{"compound": "LiSr2CuN2", "space_group": "#47", "method": "r²SCAN+rVV10", "net magnetization [μB/atom]": 0.00}
{"compound": "iridium(III) sulfide", "space_group": "#167", "method": "DFT-HSE06", "calculated direct gap E_g^dir [eV]": 2.18}
{"compound": "Pd2Cu2Zn3Sn", "space_group": "#69", "system": "wavelength: 800, thickness: 10", "method": "DFT-PBEsol", "C* (CIE L*C*h)": 14, "flat-surface solar absorptance [%]": 27, "visible light transmittance of a film 10 nm thick [%]": 39, "width of the photon-energy range with indefinite permittivity [eV]": 0.00, "reflectance contrast between polarisations at 800 nm [points]": 4}
{"compound": "HfNb8C8", "space_group": "#162", "system": "wavelength: 633, thickness: 10", "method": "DFT-PBEsol", "smallest principal plasma frequency ħω_p [eV]": 2.51, "middle principal plasma frequency normalised by the highest": 0.82, "optical reflectivity at a wavelength of 633 nm [%]": 60, "negative of the ratio of the real to the imaginary part of the permittivity at 633 nm": 0.25, "L*": 78, "CIELAB a*": 3}
{"compound": "Cu3Ge4Te2I7", "space_group": "#156", "method": "HSE06+D3", "calculated direct gap E_g^dir [eV]": 1.06, "density [g cm⁻³]": 5.88}
{"compound": "Th3Si3BH2", "space_group": "#189", "method": "DFT-r2SCAN", "net magnetization [μB/atom]": 0.00}
{"compound": "thallium oxychloride", "space_group": "#59", "method": "DFT-HSE06", "calculated direct gap E_g^dir [eV]": 2.20}
{"compound": "Er2Si2O7", "space_group": "C2/m", "method": "PBEsol, at 300 K with vibrations", "mean atomic volume at T = 300 K from the PBEsol functional with lattice vibrations [Å3/atom]": 12.75, "measured": "Er2Si2O7 (P21/c): volume 12.69 Å³/atom (diffraction)"}
{"compound": "Sr3RhPt2", "space_group": "#193", "method": "r²SCAN+rVV10", "current spin polarization P (majority minus minority) [%]": -13, "rms Fermi velocity [10⁵ m/s]": 6.98, "smallest principal value of the plasma frequency tensor [eV]": 1.99, "ρλ product [10⁻¹⁶ Ω m²]": 28.9, "resistivity × electron MFP, best axis [10⁻¹⁶ Ω m²]": 13.9, "product of bulk resistivity and mean free path along the least favourable axis [10⁻¹⁶ Ω m²]": 63.1}
{"compound": "Li25Lu6Ir5", "space_group": "Pmm2", "method": "DFT-r2SCAN", "net magnetization [μB/atom]": 0.00}
{"compound": "Ba2GeC3H2", "space_group": "#166", "method": "phonons alone in r²SCAN, at 300 K", "r2SCAN electron mean free path at 300 K [nm]": 14.3}
{"compound": "YH3", "space_group": "Pm-3n", "method": "DFT-r2SCAN", "net magnetization [μB/atom]": 0.00}